Calculated properties

NbS2Te2W (space group R3m), 1/1 superlattice by PBE+D3(BJ) -> ρ_calc 7.902 g/cm^3, average nearest-neighbor distance ⟨dNN⟩ 2.546 angstrom, a-axis length 3.397 angstrom, lattice parameter c 37.59 angstrom, mean interatomic distance between tungsten and its 6 nearest neighbouring atoms 2.582 angstrom, mean interatomic distance between niobium and its 6 nearest neighbouring atoms 2.616 angstrom
ordered CuCl0.5Br0.5 (space group Pmc21) by hybrid DFT (HSE06) -> calculated energy band gap 1.72 eV
ordered CsVI1.5Br1.5 (space group P-3m1), 2/2 superlattice by RPBE (remark: not the ground state) -> maximum site-projected spin moment 2.993 μB
MoTe2 (molybdenum ditelluride), nanosheet, bilayer, one layer rotated by 180°, Te at the hollow site by rev-vdW-DF2 -> IP 5.11 eV
BiGeS4Sb, nanosheet, bilayer, parallel stacking, S over S by rev-vdW-DF2 -> binding energy per unit area between the two layers 0.201 J/m^2
ordered Sn0.5Ge0.5S0.25Se0.25Te0.5 (space group Pm), 2/2 superlattice by rev-vdW-DF2 -> atomic volume 27.3 A^3/atom
AgBaBi (space group P63/mmc) by DFT (r2SCAN) -> VRH shear modulus G 24.30 GPa, Hill-averaged Young's modulus 60.13 GPa, elastic stiffness constant C11 88.69 GPa, elastic stiffness constant C12 31.63 GPa, elastic stiffness constant C13 18.85 GPa, elastic stiffness constant C33 47.57 GPa
ordered ZrTa0.5Nb0.5CN (space group Pc), 2/2 superlattice by DFT (r2SCAN) -> calculated energy band gap 0.00 eV
GeNiPtSi (space group Pm) by DFT (PBEsol) -> density of states within about 0.4 eV of the Fermi energy 0.278 states/eV per atom
CdF2, sheet, two layers, parallel, F over F by hybrid DFT (HSE06) -> calculated direct band gap 5.655 eV
matlockite-type BaFI by DFT (PBEsol) -> atomic volume 28.1 A^3/atom; vs observed: volume 28.74 Å³/atom (diffraction)
NbWAlC (space group P63mc) by PET-OMAD-S (machine-learned potential) -> elastic stiffness constant C44 140.2 GPa, Poisson's ratio (Hill) 0.246, polycrystalline longitudinal sound velocity 5.794 km s⁻¹, shear sound speed (polycrystalline) 3.364 km s⁻¹, elastic-constant Debye temperature TD 464.5 K
C2NbSi (space group P63mc) by DFT (LDA) -> density of states within about 0.4 eV of the Fermi energy 0.404 states/eV per atom
ordered Cd0.75Zn0.25Te0.25S0.25Se0.5 (space group Pm), 2/2 superlattice by mBJ (remark: doubtful: the cells may differ in a second way, such as a distortion that only some of them made, so their differences needn't come from the stated change) -> conduction-band effective mass 0.19 m_0
ordered Ta0.5Nb0.5Sb2 (space group P2/c), 2/2 superlattice by DFT (PBEsol) -> heat of formation -0.26 eV/atom
Bi2Te3 (bismuth telluride), nanosheet by r2SCAN+D3(BJ) (remark: doubtful: it includes the strain energy of another functional's geometry) -> heat of formation -0.21 eV/atom
ordered Al0.5Ga0.5N (space group P-4m2), 3/3 superlattice by DFT (PBEsol) -> conduction-band effective mass 0.24 m_0
ideal β-cristobalite germanium dioxide by DFT (LDA) -> ρ_calc 2.826 g/cm^3, average nearest-neighbor distance ⟨dNN⟩ 1.709 angstrom, a-axis length 7.893 angstrom, mean interatomic distance between germanium and its 4 nearest neighbouring atoms 1.709 angstrom; vs observed: GeO2 (amorphous): density 3.67 g/cm³
CoB (space group Cmcm) by DFT (r2SCAN) (remark: doubtful: it includes the strain energy of another functional's geometry) -> heat of formation -0.28 eV/atom
Ba2BrClF2 (space group P21/m), 2/2 superlattice by DFT (PBEsol) -> mean interatomic distance between chlorine and its 9 nearest neighbouring atoms 3.305 angstrom, mean interatomic distance between bromine and its 9 nearest neighbouring atoms 3.358 angstrom
CuInMnNi (space group P4/nmm), 1/1 superlattice by DFT (PBEsol) -> density of states within about 0.4 eV of the Fermi energy 0.561 states/eV per atom, near-EF spin polarization -28.65 %, maximum site-projected spin moment 3.482 μB
RuPtNi2Si2Ge2 (space group Pm), 1 + 1 superlattice by MACE-MPA-0 (machine-learned potential) -> VRH shear modulus G 62.51 GPa, Hill-averaged Young's modulus 166.2 GPa, highest zone-center phonon frequency of the computed cell 396.2 cm-1, Poisson's ratio (Hill) 0.329, polycrystalline longitudinal sound velocity 5.225 km s⁻¹, shear sound speed (polycrystalline) 2.638 km s⁻¹
MoSeTe, nanosheet, bilayer, one layer rotated by 180°, Te at the hollow site by DFT (LDA) (remark: doubtful) -> IP 5.54 eV
AgCuInNi (space group P4/mmm), 1/1 superlattice by DFT (PBE) -> atomic volume 15.4 A^3/atom